Calculated properties

Se7Ta2TeW2 [P3m1, No. 156], S_Se (site 5 of 7), 1 of 21 replaced | PBE+D3(BJ) | a-axis lattice constant 3.373 angstrom | length of lattice vector c 25.59 angstrom | ⟨d⟩ from the doped site to its 3 NNs 2.428 angstrom | relative change in mean atomic volume -0.384 %
CHfN2Ti2 [Immm, No. 71], (010) surface, slab thickness = 4.4 Å | r2SCAN | avg. NN distance rNN 2.114 angstrom | slab thickness between the outermost nuclei 2.260 angstrom | minimum nearest-neighbour distance 2.090 angstrom
ordered ZnSe0.5Te0.5 [R3m, No. 160], neutral V_Se, supercell of 28 atoms | PBEsol | theoretical max. energy gap near EF 1.098 eV | theoretical energy separation between the highest filled and lowest empty states 1.098 eV; vs expt.: undoped ZnSe0.5Te0.5 (alloy, F-43m): band gap 2.3 eV
rocksalt titanium carbide [Fm-3m, No. 225] | vdW-DF | mean density of states in a window of roughly ±0.2 eV centred on EF 0.146 states/eV per atom
AgInTe2 [R3m], (11-20) surface, 4.6 Å film | PET-OMAD-S (machine-learned potential) | surface formation energy 0.20 J/m2
AlB2-type ZrB2 [P6/mmm], (11-20) surface, 4.7 Å film | r2SCAN (remark: doubtful: it includes the strain energy of another functional's geometry) | surface formation energy 3.39 J/m2
NbS3TeW [P3m1, No. 156], As_S (site 1 of 3), 1 of 12 replaced | SevenNet-l3i5 (machine-learned potential) (remark: doubtful: it includes the strain energy of another functional's geometry) | substitution energy E_sub 1.34 eV
KLaC4 [C2] | HSE06@PBE | theoretical max. energy gap near EF 3.720 eV | theoretical energy separation between the highest filled and lowest empty states 3.720 eV
Al4Ga2In2Se5Te3 [Pm, No. 6] | LDA (remark: doubtful: it includes the strain energy of another functional's geometry) | formation enthalpy -0.46 eV/atom
S4SnZr [P2/m, No. 10], nanosheet, 2-layer | PBE+D3(BJ) | theoretical energy gap 0.22 eV
AgAlCoPt [F-43m, No. 216], (110) surface, slab thickness = 8.6 Å | r2SCAN (remark: doubtful) | total magnetic moment per atom 0.41 Bohr magnetons per atom
Cl12Cs3Sn2Tl [P-4m2, No. 115] | PBEsol | formation enthalpy -1.47 eV/atom
anosovite-type tantalum(V) nitride, (010) surface, slab thickness = 10.2 Å | RPBE | ionisation energy 5.98 eV; vs expt.: Ta3N5 (orthorhombic, Cmcm): ionisation energy 6.2 eV (nanostructure, UPS)
antifluorite Mg2Ge [Fm-3m], (111) surface, 14.7 Å film | HSE06+D3(BJ) | E_vac − E_CBM 2.64 eV
rocksalt potassium chloride, (001) surface, slab thickness = 12.5 Å | PBE+D3(BJ) | ionisation energy 6.22 eV; vs expt.: KCl (Fm-3m): ionisation energy 8.72 eV (photoelectric threshold)
Al5Ta3 [P4/mmm, No. 123], Ga_Al (next to 8 Al and 4 Ta), 1 of 20 replaced | PBEsol | a-axis lattice constant 3.937 angstrom | length of lattice vector c 8.273 angstrom | ⟨d⟩ from the doped site to its 12 NNs 2.832 angstrom | relative change in mean atomic volume -0.025 %
GaAlNAs [P3m1], neutral N vacancy, 36-atom cell | r2SCAN | average outward breathing displacement of the defect's nearest neighbours -0.119 angstrom | maximum host-atom displacement Δr_max 0.805 angstrom
alpha-quartz silica, N_O, 5.56% N substitution | PBEsol | theoretical max. energy gap near EF 4.089 eV | theoretical energy separation between the highest filled and lowest empty states 0.743 eV; vs expt.: undoped SiO2 (quartz, P3121): band gap 9.0 eV (approximate)
Au2O3 (auric oxide) [Fdd2, No. 43], (010) surface, slab thickness = 9.6 Å | PBE+D4 (remark: doubtful: it includes the strain energy of another functional's geometry) | surface formation energy 1.41 J/m2
CsCl-type cesium iodide, (110) surface, slab thickness = 16.5 Å | r2SCAN | ionisation energy 5.19 eV; vs expt.: CsI (Pm-3m): ionisation energy 6.4 eV (photoemission threshold)
ordered MoS1.5Se0.5 [Cm, No. 8], nanosheet, 2-layer | PBE+D3(BJ) | cleavage energy Ecl 0.56 J/m2
Bi3SbTe6, neutral V_Te (site 4 of 6) in a sheet, supercell of 20 atoms | PBE | height difference Δz between the highest and lowest atoms 7.501 angstrom | average outward breathing displacement of the defect's nearest neighbours -0.127 angstrom | maximum host-atom displacement Δr_max 0.296 angstrom
marcasite-type RuAs2 [Pnnm], (010) surface, 12.3 Å film | r2SCAN | E_vac − E_CBM 4.82 eV
BaGe3 [P6_3/mmc, No. 194], (10-11) surface, slab thickness = 11.5 Å | PBEsol+D3(BJ) | electron work function 3.62 eV
tetragonal rutile vanadium dioxide, Ge_V, 1 of 8 replaced | PBEsol | mean density of states in a window of roughly ±0.4 eV centred on EF 0.485 states/eV per atom | spin polarization ratio near the Fermi energy 73.58 % | total magnetic moment per cell 6.971 Bohr magnetons | maximum spin magnetic moment on a single atom 0.905 Bohr magnetons
Al2LaO6Y [R32, No. 155] | HSE06 | theoretical max. energy gap near EF 6.276 eV | theoretical energy separation between the highest filled and lowest empty states 6.276 eV
Pt2S6Sn [P-31m, No. 162], nanosheet, 1 ML | r2SCAN+D3(BJ) | ionisation energy 6.69 eV
O2PbSn [P4/nmm, No. 129], nanosheet, 2-layer | LDA | ionisation energy 3.80 eV
ScZr [P3m1, No. 156] | PBE | mean density of states in a window of roughly ±0.4 eV centred on EF 1.399 states/eV per atom
α-GeSe [Pnma], sheet, 2 layers | HSE06@PBE | ionisation energy 4.87 eV; vs expt.: GeSe (orthorhombic (GeS-type, Pnma)): ionisation energy 5.47 eV (photoemission)
Ge3Si2Sn [P3m1, No. 156], neutral V_Si (site 2 of 2), supercell of 24 atoms | PBE | average outward breathing displacement of the defect's nearest neighbours -0.163 angstrom | maximum host-atom displacement Δr_max 0.374 angstrom
hexagonal Na3Sb [P63/mmc], (0001) surface, 14.2 Å film | PBE (remark: doubtful: it includes the strain energy of another functional's geometry) | surface formation energy 0.26 J/m2